First-principles data

| crystal | symmetry | system | theory | volume [Å³ per atom] | expt. |
|---|---|---|---|---|---|
| Li3Sb | Fm-3m | - | optB88-vdW | 18 | volume = 17.75 Å³/atom (diffraction) |
| body-centered cubic niobium metal | - | - | GGA-PBE | 18 | volume = 18.07 Å³/atom (diffraction) |
| Ga5BN4P2 | P3m1 | - | GGA-PBEsol | 13 | - |
| HfZr2N3 | P2/m | (001) plane strained biaxially by -1.5% | GGA-PBE | 12 | - |